AM05 predicts that Ti₃Ge₂Si in P6₃/mmc has a density of states N(E) averaged over approximately E_F ± 0.4 eV of 0.390 states/eV per atom. DFT-PBE gives Sn₂Sc₂O₇ in Fd3̄m an average volume per atom of 12.1 Å³ per atom. DFT (LDA) gives TiMn₂AuO₄ in Pmmm an E_form of -1.49 eV atom⁻¹. PBE+U gives Cu₉HfGd₂ in R3̄m an a-axis length of 6.012 Å and a cell length c of 18.82 Å. SevenNet-l3i5 (machine-learned potential) gives CoCu₂MgO₄ in Pm an incompressibility of 88 GPa. DFT-PBE gives Ni₈PtMn₃ in P4/mmm (biaxial ε_∥ = +1.2%, (001) plane) an ε_zz (z normal to the (001) plane) of -1.382 %. MACE-MPA-0 (machine-learned potential) predicts that Fe₄Zr₃Sb₂ in P6̄2m (+3% [112̄0] uniaxial strain) has a strain-induced change in total energy of 5.476 meV atom⁻¹ and a uniaxial stress (tension positive) of 3.228 GPa. MACE-MPA-0 (machine-learned potential) predicts that Al₃Ga₂InN₆ in P31m has an isotropic shear modulus μ (Hill approximation) of 97.49 GPa, a Hill-averaged Young's modulus of 245.0 GPa, a C11 of 309.2 GPa, a C12 of 113.9 GPa, a C13 of 78.07 GPa and a C33 of 352.4 GPa. DFT-PBEsol predicts that Mg₄LiAs₃ in P6̄m2 (remark: doubtful) has a density of states N(E) averaged over approximately E_F ± 0.2 eV of 0.051 states/eV per atom. DFT-PBE gives Al₂LuLaO₆ in I4̄2m (under an applied pressure of 1.5 GPa) a lowest zone-centre optic mode frequency (negative when imaginary) of -151.2 cm-1. DFT-PBEsol gives IrPtNi6Si8 in Pm (+2.4% biaxial strain in the (001) plane) a longest Pt bond length in the first coordination shell of 2.765 Å and an ε_zz (z normal to the (001) plane) of -2.515 %. DFT-PBEsol gives barium nitridoborate (Ba₃B₂N₄) in P2₁2₁2₁ (biaxial ε_∥ = +0.8%, (001) plane) a strain-induced change in total energy of 0.665 meV atom⁻¹ and an avg. in-plane stress (+ = tension) of 0.699 GPa. PBE+D3(BJ) predicts that Al₂NP in P6̄m2 has an average volume per atom of 19.2 Å³ per atom. rev-vdW-DF2 predicts that Co₆TiGe₆ in P6/mmm has a density of states N(E) averaged over approximately E_F ± 0.4 eV of 0.779 states/eV per atom. DFT-PBEsol gives Sn₂Sb₂Se₅ in Cm (biaxial ε_∥ = +0.8%, (001) plane) a longest Se bond length in the first coordination shell of 3.141 Å and an ε_zz (z normal to the (001) plane) of -0.510 %. DFT-r2SCAN predicts that MgSr₂Ge₂O₇ in P4̄2₁m (+1% [001] uniaxial strain) has an average volume per atom of 14.9 Å³ per atom. DFT-PBEsol gives Ni₂FeMn in Pmmm an average volume per atom of 10.9 Å³ per atom. DFT-PBEsol predicts that AlGa₄InN₆ in Cm (biaxial ε_∥ = -1%, (010) plane) has a CBM effective mass of 0.17 m_0. DFT-PBEsol predicts that In in Pm-3m has an average volume per atom of 27.0 Å³ per atom. When In (I4/mmm) is measured, the volume is 26.02 Å³/atom (diffraction). DFT-PBEsol predicts that KHClF in Ima2 has an average volume per atom of 19.1 Å³ per atom. DFT-PBEsol gives Cd₄MgO₅ in P6₃mc a crystallographic density D_x of 5.954 g/cm³, an average nearest-neighbor distance of 2.126 Å, an a-axis length of 3.532 Å, a cell length c of 28.60 Å and an average distance from the Cd site to its 4 nearest neighbors of 2.184 Å. PET-OMAD-S (machine-learned potential) predicts that In₂AsSb in P4̄m2 (with the lattice vectors of In₂PSb) (remark: without LO-TO splitting) has a highest optical phonon frequency at Γ of 217 cm-1. PET-OMat-S (machine-learned potential) predicts that GaAlCu₂O₄ in Imm2 (biaxial ε_∥ = +0.5%, (001) plane) has a strain-induced change in total energy of 0.698 meV atom⁻¹ and an avg. in-plane stress (+ = tension) of 1.995 GPa. DFT-PBEsol predicts that layered TiLiO₂ (-0.8% [11̄00] uniaxial strain) has an average lateral strain of 0.172 %. DFT-PBEsol predicts that Nb₄CN₃ in Pm3̄m has a crystallographic density D_x of 8.325 g/cm³, an average nearest-neighbor distance of 2.198 Å, an a-axis length of 4.395 Å and an average distance from the Nb site to its 6 nearest neighbors of 2.198 Å. DFT-r2SCAN predicts that GaLuGe in P6̄m2 (with the lattice vectors of NdGaGe) has a density of states N(E) averaged over approximately E_F ± 0.2 eV of 0.449 states/eV per atom and an average v_F of 6.019 10⁵ m/s. DFT-r2SCAN gives zinc blende gallium phosphide in F4̄3m an average volume per atom of 20.6 Å³ per atom. When it is measured, the volume is 20.24 Å³/atom (diffraction). PW91 gives CsCl-type RuHf (biaxial ε_∥ = -3%, (110) plane) a lowest zone-centre optic mode frequency (negative when imaginary) of 158.9 cm-1. r²SCAN+rVV10 gives MoSeTe in P6̄m2 (applied [112̄0]–[0001] shear of +4.5%) a calculated minimum vertical band gap of 0.539 eV. rigid-ion Morse (force field) predicts that rhombohedral BTO (biaxial ε_∥ = -1.6%, (101̄0) plane) (remark: doubtful) has an average volume per atom of 12.6 Å³ per atom. When unstrained BaTiO3 (R3m) is measured, the volume is 12.84 Å³/atom (diffraction). AM05 predicts that Ti₈Si₇Ge in P2/m has a density of states N(E) averaged over approximately E_F ± 0.4 eV of 0.617 states/eV per atom. DFT-PBEsol predicts that SnInK in F4̄3m has a lowest zone-centre optic mode frequency (negative when imaginary) of 114.1 cm-1.